{"compound": "Co₂VSi₃", "space_group": "P4̄m2", "method": "MVS", "density of states within about 0.4 eV of the Fermi energy [states/eV per atom]": 0.433}
{"compound": "RuCo₂Ga", "space_group": "Fm3̄m", "system": "in the unit cell of FeCo₂Ga", "method": "PET-OMat-S (machine-learned potential)", "remark": "without LO-TO splitting", "highest Γ-point phonon frequency [1/cm]": 254}
{"compound": "Na₃Ag₃Sb₂", "space_group": "R3̄m", "method": "DFT-HSE06", "theoretical band gap [eV]": 0.77}
{"compound": "CdHgZn2Se4", "space_group": "Cm", "system": "+2% uniaxial strain along [100], other dimensions held", "method": "Stillinger-Weber (force field)", "minimum optical phonon frequency ω_min at the Γ point (imaginary modes negative) [1/cm]": 60.10}
{"compound": "CaAgAl4Ge2", "space_group": "R-3m", "method": "DFT-r2SCAN", "remark": "without LO-TO splitting", "highest Γ-point phonon frequency [1/cm]": 305}
{"compound": "Y₂Sc₂AlN₅", "space_group": "R3̄m", "method": "DFT-r2SCAN", "remark": "without LO-TO splitting", "highest Γ-point phonon frequency [1/cm]": 668}
{"compound": "SrCaCd4Se6", "space_group": "C2", "method": "DFT-PBEsol", "Debye temperature derived from elastic moduli [K]": 246.0}
{"compound": "Mg4RhAu", "space_group": "P4/mmm", "method": "r2SCAN+SOC", "theoretical band gap [eV]": 0.00}
{"compound": "MgWO₄", "space_group": "P2₁/c", "method": "DFT-r2SCAN", "remark": "doubtful: two programs disagree under PBEsol", "conduction-band effective mass [m_e]": 3.07}
{"compound": "Zn₄HgSTe₄", "space_group": "R3m", "method": "DFT (LDA)", "volume per atom [Å3/atom]": 26.8}
{"compound": "MgInGa4Se8", "space_group": "F-43m", "method": "DFT-HSE06", "formation energy from the elements [eV per atom]": -0.62}
{"compound": "LaCuOS", "space_group": "P4/nmm", "method": "DFT-r2SCAN", "unit cell dimension a [Å]": 3.977, "c [Å]": 8.530, "theoretical density [g/cm³]": 6.167, "average nearest-neighbor distance [Å]": 2.381, "experiment": "a = 3.996, c = 8.517 Å (diffraction), density 6.14 g/cm³ (measured density)"}
{"compound": "Cs2AuAs", "space_group": "Cmcm", "system": "+0.75% biaxial strain in the (001) plane", "method": "DFT-PBEsol", "remark": "doubtful", "relative permittivity εr (electronic contribution, averaged over directions)": 7.577, "zero-frequency electronic refractive index (directional average)": 2.753}
{"compound": "zinc-blende MgSe", "system": "(111) biaxial strain, ε∥ = +2.25%, ε⊥ = 0", "method": "DFT-PBEsol", "remark": "without LO-TO splitting", "highest Γ-point phonon frequency [1/cm]": 254}
{"compound": "W3Pt6CoCu2", "space_group": "Cmmm", "method": "optB88-vdW", "remark": "doubtful: it includes the strain energy of another functional's geometry", "E_mix (ref. WPt₂Cu and WPt₂Co, both P4/mmm) [meV atom⁻¹]": 17.91}
{"compound": "Cd₅STe₄", "space_group": "I4̄m2", "method": "vdW-DF-cx", "theoretical band gap [eV]": 0.60}
{"compound": "AlVO₄", "space_group": "C2/m", "method": "WC", "remark": "doubtful", "conduction-band effective mass [m_e]": 3.03}
{"compound": "Cd₃Sn₃Bi₂AsSb₃", "space_group": "Cm", "method": "DFT-r2SCAN", "theoretical band gap [eV]": 0.00}
{"compound": "SrIrFeB2", "space_group": "I-4m2", "method": "PBEsol+DMFT", "largest persistent d-electron local moment in the paramagnet [Bohr magnetons]": 0.631, "instantaneous d-shell moment (maximum over sites) [Bohr magnetons]": 1.777, "effective mass enhancement": 1.576}
{"compound": "PdAu₂Sn₄", "space_group": "R3̄m", "method": "optB88-vdW", "density of states within about 0.2 eV of the Fermi energy [states/eV per atom]": 0.454}
{"compound": "AuGaS₂", "space_group": "P4₂/m", "method": "PBEsol+D3(BJ)", "remark": "doubtful: it relaxed to a cell whose proportions differ from the given one's by over 8%", "hole conductivity effective mass (directional harmonic mean) [m_e]": 0.591}
{"compound": "PdCu2", "space_group": "C2/m", "system": "+2.4% uniaxial strain along [100], other dimensions held", "method": "DFT-r2SCAN", "remark": "without LO-TO splitting", "highest Γ-point phonon frequency [1/cm]": 230}
{"compound": "Mg₃SSe₂", "space_group": "Immm", "method": "DFT-HSE06", "theoretical band gap [eV]": 2.90}
{"compound": "TaZr₂", "space_group": "Cmmm", "method": "WC", "remark": "doubtful: it includes the strain energy of another functional's geometry", "formation energy from the elements [eV per atom]": 0.16}
{"compound": "Ba₂ZrTiN₄", "space_group": "P4mm", "system": "(001) biaxial strain, ε∥ = +2.4%, ε⊥ = 0", "method": "DFT-HSE06", "remark": "without LO-TO splitting", "highest Γ-point phonon frequency [1/cm]": 806}
{"compound": "Si3Ge", "space_group": "Fm-3m", "system": "on the lattice of Ga3Ge", "method": "DFT (LDA)", "remark": "doubtful: the k-mesh, or the interpolation on it, may be too coarse", "density of states within about 0.2 eV of the Fermi energy [states/eV per atom]": 0.461, "Fermi-surface average of vF [10⁵ m/s]": 13.65}
{"compound": "AgAuCuSbSe4", "space_group": "I-4", "method": "DFT-HSE06", "formation energy from the elements [eV per atom]": -0.14}
{"compound": "GeS", "space_group": "P3m1", "system": "ε_biax = -1% in the (0001) plane", "method": "r2SCAN+rVV10", "unit cell dimension a [Å]": 3.431, "c [Å]": 4.584, "theoretical density [g/cm³]": 3.720, "average nearest-neighbor distance [Å]": 2.402, "minimum first-shell coordination distance d_min of Ge [Å]": 2.402, "distance from Ge to its farthest first-shell neighbor [Å]": 2.402, "experiment": "unstrained GeS (amorphous): density 3.31 g/cm³ (red-brown form, specific gravity)"}
{"compound": "Ga₃B₄P₇", "space_group": "I4̄m2", "system": "at 3 GPa", "method": "DD-r2SCANH", "theoretical Eg^dir [eV]": 1.071}
{"compound": "MnPtCu₂", "space_group": "I4/mmm", "system": "[110] axis strained uniaxially by +1.5%", "method": "PET-OMat-S (machine-learned potential)", "volume per atom [Å3/atom]": 13.5}
{"compound": "CaZnGa₂Al", "space_group": "I4̄m2", "method": "DFT-HSE06", "remark": "without LO-TO splitting", "highest Γ-point phonon frequency [1/cm]": 273}
{"compound": "fluorite-type PtAl₂", "space_group": "Fm3̄m", "method": "DFT-r2SCAN", "formation energy from the elements [eV per atom]": -0.97, "experiment": "formation enthalpy -252 kJ/mol (quoted from the de Boer and Pretorius compilations)"}